Young's modulus: calculated and measured

Cs2AgBiBr6 double perovskite: calculated: WC 26.74 GPa; DFT (PBEsol) 25.72 GPa; HSE06 hybrid DFT 20.8 GPa; PET-OMAD-S (machine-learned potential) 24.79 GPa; r2SCANh 25.6 GPa; DFT-LDA 30.4 GPa; LAK 23.5 GPa; PBE0 21 GPa | lab: 22.6 GPa
black P (Cmce): calculated: r2SCAN+rVV10 55 GPa; DFT-LDA 69.79 GPa; vdW-DF2 36.37 GPa; rVV10 46.72 GPa; r2SCAN+D3(BJ) 56.75 GPa | lab: 46 GPa (black phosphorus, suspended few-layer flakes 4-30 nm thick, in high vacuum, AFM nanoindentation)
rock-salt LiCl (Fm-3m): calculated: DFT (PBEsol) 58.38 GPa; DFT (PBE) 50.47 GPa; rVV10 56.6 GPa; DFT-LDA 67.65 GPa; PBE0 54.7 GPa; BLYP 41.3 GPa; revPBE+D3 68.6 GPa; PBEsol+SOC 57.84 GPa | lab: 47.97 GPa (NaCl structure, polycrystal, 298 K, Voigt-Reuss-Hill average of single-crystal constants, from single-crystal elastic constants)
Ni3Si (Pm-3m): calculated: DFT (PBEsol) 303.9 GPa; HSE06 hybrid DFT 284 GPa; CHGNet 0.3.0 (machine-learned potential) 128 GPa; OFR2 303 GPa; r2SCAN0 332 GPa; DFT-LDA 318.7 GPa; PBE0 295 GPa; r2SCAN meta-GGA 303 GPa | lab: 139.3 GPa
SnS (Pnma): calculated: PET-MAD-S 1.6 (machine-learned potential) 39.88 GPa; DFT-LDA 65.54 GPa; DFT (PBEsol) 60.86 GPa | lab: 39.6 GPa (ultrasonic pulse echo)
famatinite-type Cu3AsSe4: calculated: r2SCAN+rVV10 70 GPa; r2SCAN meta-GGA 70 GPa | lab: 70 GPa (298 K)
pyrochlore Nd2Zr2O7: calculated: r2SCAN meta-GGA 240 GPa; r2SCAN+rVV10 243 GPa | lab: 219 GPa (powder); 162 GPa (293 K)
cubic SrF2 (Fm-3m): calculated: DFT (PBEsol) 89.44 GPa; DFT-LDA 98.96 GPa; r2SCAN+rVV10 93.8 GPa; HSE06+D3 92.8 GPa; HSE06 hybrid DFT 88.8 GPa; PBE0 89.4 GPa; r2SCAN+D4 92.8 GPa; r2SCAN meta-GGA 92 GPa | lab: 90 GPa (cubic, 293 K, polycrystal average from single-crystal data)